Q: What does DFT-PBE give for Ta3AlC2 [P63/mmc, hexagonal]?
A: The lattice constant a is 3.101 Å, the lattice constant c is 19.26 Å, the density is 12.30 g/cm³ and the mean distance to the nearest neighbour is 2.309 Å.
In experiments on it, a = 3.1, c = 19.2 Å (293 K, diffraction) and the density is 12.2 g/cm³ (theoretical density from lattice parameters).

Task: estimate the PBE+U result for FeCo2Nb2O8 [C2/c, monoclinic].
Answer: lattice constant a 19.45 Å, lattice constant b 6.053 Å, lattice constant c 5.180 Å and β of the conventional cell 90.70 °

Q: What does DFT-r2SCAN give for GaAl5P3As3 [P3m1, trigonal] (at 1 GPa)?
A: The lattice constant a is 3.926 Å, the lattice constant c is 19.24 Å, the density is 3.378 g/cm³, the mean distance to the nearest neighbour is 2.387 Å, the shortest distance from Al to its first shell of neighbours is 2.360 Å and the longest distance from Al to its first shell of neighbours is 2.445 Å.

Q: What does DFT-PBEsol give for Al4PSb2As [Pmm2, orthorhombic] (at 4 GPa)?
A: The lattice constant a is 4.073 Å, the lattice constant b is 8.154 Å, the lattice constant c is 5.760 Å, the density is 3.970 g/cm³, the mean distance to the nearest neighbour is 2.443 Å and the shortest distance from Al to its first shell of neighbours is 2.370 Å.

Task: estimate the DFT-PBE result for LaNi12Zn [Fm-3c].
Answer: lattice constant a 11.28 Å

Task: estimate the DFT-PBEsol result for YInAlN3 [P4mm, tetragonal] (at 6 GPa).
Answer: lattice constant a 3.258 Å, lattice constant c 13.22 Å, density 6.454 g/cm³, mean distance to the nearest neighbour 2.123 Å, shortest distance from N to its first shell of neighbours 2.018 Å and longest distance from N to its first shell of neighbours 2.560 Å

Task: estimate the DFT (LDA) result for HfNbV2O8 [P2/m] (+1.5% biaxial strain in the (001) plane).
Answer: lattice constant a 4.680 Å, lattice constant b 3.056 Å, lattice constant c 9.043 Å, density 6.437 g/cm³, mean distance to the nearest neighbour 1.947 Å and shortest distance from Hf to its first shell of neighbours 2.036 Å

Task: estimate the DFT-PBEsol result for ZrO2 [C2/m, monoclinic].
Answer: lattice constant a 13.22 Å, lattice constant b 3.976 Å, lattice constant c 7.030 Å, density 4.634 g/cm³, mean distance to the nearest neighbour 2.003 Å and β of the conventional cell 107.1 °
When ZrO2 (baddeleyite, P21/c) is measured, the density is 5.7 g/cm³ (specific gravity).

Q: What does PBE+D3(BJ) give for InBNSb [Cm, monoclinic] (at 1.5 GPa)?
A: The lattice constant a is 4.428 Å, the lattice constant b is 5.598 Å, the lattice constant c is 5.966 Å, the density is 6.239 g/cm³, the mean distance to the nearest neighbour is 1.793 Å and the shortest distance from In to its first shell of neighbours is 2.271 Å.

Task: estimate the DFT-PBEsol result for W2MoSi6 [C222, orthorhombic] (-1.2% biaxial strain in the (100) plane).
Answer: lattice constant a 4.601 Å, lattice constant b 7.835 Å, lattice constant c 6.511 Å, density 8.944 g/cm³, mean distance to the nearest neighbour 2.532 Å and shortest distance from Si to its first shell of neighbours 2.526 Å

Q: What does DFT-PBE give for HfTiBN [R3m, rhombohedral] (-1% biaxial strain in the (0001) plane)?
A: The lattice constant a is 3.159 Å, the lattice constant c is 16.02 Å, the density is 9.039 g/cm³, the mean distance to the nearest neighbour is 2.229 Å, the shortest distance from Ti to its first shell of neighbours is 2.212 Å and the longest distance from Ti to its first shell of neighbours is 2.238 Å.

Q: What does DFT-PBEsol give for GaAl6Sb7 [I-4m2, tetragonal]?
A: The lattice constant a is 4.362 Å, the lattice constant c is 43.03 Å, the density is 4.397 g/cm³, the mean distance to the nearest neighbour is 2.667 Å, the shortest distance from Sb to its first shell of neighbours is 2.657 Å and the longest distance from Sb to its first shell of neighbours is 2.670 Å.

Task: estimate the DFT-r2SCAN result for Sc3GaO6 [R3, rhombohedral].
Answer: lattice constant a 5.262 Å, lattice constant c 14.06 Å, density 4.439 g/cm³, mean distance to the nearest neighbour 2.016 Å, shortest distance from Sc to its first shell of neighbours 2.042 Å and longest distance from Sc to its first shell of neighbours 2.209 Å

Q: What does PBE+U give for KV2F7 [Cmmm, orthorhombic]?
A: The lattice constant a is 6.384 Å, the lattice constant b is 10.46 Å and the lattice constant c is 4.024 Å.

Q: What does DFT-PBEsol give for Cu2CdSnO4 [C2/m, monoclinic] (-2.4% biaxial strain in the (100) plane)?
A: The lattice constant a is 11.90 Å, the lattice constant b is 3.180 Å, the lattice constant c is 5.770 Å, the density is 6.510 g/cm³, the mean distance to the nearest neighbour is 1.911 Å and the shortest distance from Sn to its first shell of neighbours is 2.039 Å.

Task: estimate the DFT-PBEsol result for Na2GeO3 [Cmc21, orthorhombic] (+2.25% biaxial strain in the (001) plane).
Answer: lattice constant a 11.14 Å, lattice constant b 6.409 Å, lattice constant c 4.831 Å, density 3.209 g/cm³, mean distance to the nearest neighbour 1.961 Å and shortest distance from O to its first shell of neighbours 1.737 Å
When Na2GeO3 (Cmc21) is measured, a = 10.85, b = 6.21, c = 4.91 Å (diffraction, on the paper's own axes). When unstrained Na2GeO3 (orthorhombic, Cmc21) is measured, the density is 3.31 g/cm³.

Q: What does DFT-PBEsol give for wurtzite AlN [P63mc] (+1% uniaxial strain along [11-20])?
A: The lattice constant a is 3.114 Å, the lattice constant c is 4.973 Å, the density is 3.238 g/cm³, the mean distance to the nearest neighbour is 1.893 Å, the shortest distance from N to its first shell of neighbours is 1.893 Å and the longest distance from N to its first shell of neighbours is 1.905 Å.
Experiment gives unstrained AlN (P63mc) a = 3.112, c = 4.98 Å and a density of 3.255 g/cm³ (ceramic, 98-99.8% purity).

Q: What does DFT-PBE give for WNiAl3 [I4mm, tetragonal] (at 10 GPa)?
A: The lattice constant a is 3.060 Å, the lattice constant c is 14.29 Å, the density is 8.024 g/cm³, the mean distance to the nearest neighbour is 2.550 Å, the shortest distance from Ni to its first shell of neighbours is 2.475 Å and the longest distance from Ni to its first shell of neighbours is 3.060 Å.

Q: What does DFT-PBE give for Tm6CoSi2S14 [P3, trigonal]?
A: The lattice constant a is 9.544 Å and the lattice constant c is 5.860 Å.

Q: What does DFT-PBEsol give for ZrRu3C [Pm-3m, cubic] (at 2 GPa)?
A: The lattice constant a is 4.037 Å, the density is 10.26 g/cm³, the mean distance to the nearest neighbour is 2.186 Å, the shortest distance from Ru to its first shell of neighbours is 2.019 Å, the longest distance from Ru to its first shell of neighbours is 2.019 Å and the change in volume is -0.689 %.

Task: estimate the DFT-PBE result for SnP [I4mm, tetragonal] (-3% biaxial strain in the (001) plane).
Answer: lattice constant a 3.752 Å, lattice constant c 6.227 Å, density 5.672 g/cm³, mean distance to the nearest neighbour 2.627 Å, shortest distance from P to its first shell of neighbours 2.627 Å and longest distance from P to its first shell of neighbours 2.697 Å
As measured, SnP (GeP type, tetragonal, I4mm) has a = 3.831, c = 5.963 Å (high-pressure phase quenched to ambient, powder X-ray diffraction) and a density of 5.68 g/cm³ (high-pressure phase quenched to ambient, powder X-ray diffraction).

Task: estimate the DFT-PBEsol result for LaSb5O12 [R-3m] (+0.5% biaxial strain in the (0001) plane).
Answer: lattice constant a 7.345 Å, lattice constant c 16.41 Å, density 6.106 g/cm³, mean distance to the nearest neighbour 2.029 Å, shortest distance from O to its first shell of neighbours 1.988 Å and longest distance from O to its first shell of neighbours 1.995 Å
Experiment gives unstrained LaSb5O12 (R-3m) a = 7.271, c = 16.467 Å (single crystal, 295 K, single-crystal XRD).

Q: What does DFT-PBE give for Co3NiSi8 [Pm-3m, cubic]?
A: The lattice constant a is 5.382 Å, the density is 4.901 g/cm³ and the mean distance to the nearest neighbour is 2.326 Å.

Q: What does PBE+D3(BJ) give for GeSbSe [Pnna] (-1.5% biaxial strain in the (001) plane)?
A: The lattice constant a is 5.297 Å, the lattice constant b is 10.63 Å, the lattice constant c is 12.12 Å, the density is 5.324 g/cm³, the mean distance to the nearest neighbour is 2.477 Å and the shortest distance from Se to its first shell of neighbours is 2.388 Å.